Simulation summary

[r2SCAN+U, scaled to measurement] Ca2Cd2ZrSi3O12 (I41/acd): energy of Mn²⁺'s emission from r2SCAN+U = 1.66 eV
[r2SCAN] CaPb₂Bi₂ intermetallic (No. 166), H in an interstitial position (Hᵢ) (remark: in a cell of 15 atoms, may include the filling of a band): binding energy of one added H atom = -1.13 eV
[r2SCAN] Bi₁₀Ge₄O₂₃ (No. 1): shear modulus = 36 GPa, Young's modulus = 90 GPa
[r2SCAN] bismuth thorium nitride BiTh₃N₃ (No. 12): magnetic moment = 0.0 μB per atom
[r2SCAN] Pd₃Pb₃Bi₄ intermetallic (No. 63), (0 6 1)-oriented surface, slab: large: adsorption energy of H by r2SCAN = 0.34 eV, adsorption energy of CO by r2SCAN = -0.69 eV, adsorption energy of H less that of CO by r2SCAN = 1.02 eV
[r2SCAN] FeAl3 (P42/mnm): formation energy = -0.2 eV per atom; vs observed: FeAl3 (C2/m): formation enthalpy = -25 kcal/mol (298 K)
[an optimally tuned hybrid (PBE-based, with a spin-orbit correction)] cadmium metastannate (No. 161): calculated excess of the least direct gap over the band gap, by the optimally tuned hybrid = 0.00 eV
[PBEsol ΔSCF, scaled to measurement] Sr₂CaAlO₄F (No. 46): estimated energy of Ce³⁺'s lowest 4f-5d absorption = 3.16 eV